{"compound": "Nb2AuC", "space_group": "No. 160", "method": "r2SCAN", "volume [Å³ per atom]": 15.0}
{"compound": "Cu2SiS3", "space_group": "Cmc21", "method": "PET-OMAD-S (machine-learned potential)", "volume [Å³ per atom]": 17.0}
{"compound": "In4Bi3SbO8", "space_group": "No. 166", "method": "PBEsol", "volume [Å³ per atom]": 16.5}
{"compound": "NpRu2Si2", "space_group": "I4/mmm", "method": "SevenNet-0 (machine-learned potential)", "volume [Å³ per atom]": 16.7, "measured": "volume 16.33 Å³/atom (diffraction)"}
{"compound": "Sr3PtIn3Sn2", "space_group": "No. 189", "method": "MACE-MPA-0 (machine-learned potential)", "volume [Å³ per atom]": 28.5}
{"compound": "Ti7NbMo2Ni2", "space_group": "I4mm", "method": "r²SCAN+rVV10", "volume [Å³ per atom]": 15.3}
{"compound": "MgIn2As2", "space_group": "No. 194", "method": "PBEsol", "volume [Å³ per atom]": 24.5}
{"compound": "Mg2BeS2Se", "space_group": "No. 107", "method": "PBEsol", "volume [Å³ per atom]": 16.8}